Compound, Space group, Case, Theory, Remark, Result, experiment
delta-MoN, P63mc, -, r2SCAN0, -, mean atomic volume 9.9 Å³ per atom, volume = 10.01 Å³/atom (diffraction)
α-zinc phosphide, -, -, LAK, -, formation enthalpy -0.34 eV/atom, "formation enthalpy = -159 kJ/mol (tetragonal, 298 K)"
rhombohedral cesium germanium trichloride, No. 160, based on the r²SCAN-rVV10 crystal structure, DFT-HSE06, -, calculated Eg (direct) 2.43 eV, -
Na3WO4Cl, P4/nmm, on the r2SCAN structure, r2SCAN with its own U and V, -, calculated band gap Eg 5.40 eV, -
Cs2W3O9(TeO3), No. 173, -, r2SCAN+D4, -, bulk elastic modulus 60 GPa, -
KAg2SbS4, I-42m, on the r2SCAN+rVV10 structure, LC-ωPBE, -, calculated Eg (direct) 6.91 eV, -
Hg3AsS4Br, No. 186, -, PBE+D3, -, formation enthalpy -0.23 eV/atom, -
hexagonal terbium indate, No. 185, geometry optimized with r2SCAN, CAM-B3LYP, 4f levels left out, calculated band gap Eg 6.55 eV, -
Heusler Co2FeGe, Fm-3m, -, vdW-DF2, -, m_spin(Co) 1.44 μ_B; m_spin(Fe) 2.89 μ_B, "ordered moment = 2.56 μB (for Fe, 5 K, powder neutron diffraction)"
K2Hg(CN)4, Fd-3m, -, LAK, -, mean atomic volume 23.6 Å³ per atom, volume = 23.61 Å³/atom (diffraction)
MnSO4, Cmcm, -, DFT-r2SCAN, -, mean atomic volume 12.1 Å³ per atom, volume = 12.09 Å³/atom (diffraction)
CsCl-type thallium(I) bromide, No. 221, -, BEEF-vdW, -, modulus of elasticity in shear (isotropic) 7.28 GPa; Young's modulus (isotropic average) 19.0 GPa; ν (polycrystalline) 0.304; elastic stiffness constant C11 32.3 GPa; elastic stiffness constant C12 8.0 GPa; elastic stiffness constant C13 8.0 GPa, "shear modulus = 8.7 GPa, Young's modulus = 24 GPa, Poisson's ratio = 0.33, C11 = 37.8 GPa (cubic, single crystal, 293 K), C12 = 14.58 GPa (cubic, single crystal, 298 K)"
orthorhombic potassium thioantimonate, -, -, SCAN, -, calculated Eg (direct) 2.59 eV, -
rock-salt vanadium monoxide, No. 225, -, AM05, -, lattice parameter a 4.177 angstrom, a = 4.108 Å (cubic)
NaInSe2, R-3m, -, BLYP, -, formation enthalpy -0.81 eV/atom, -
Ag3VO4, C2/c, -, PBE+D3, -, mean atomic volume 14.4 Å³ per atom, "volume = 14.55 Å³/atom (153 K, diffraction)"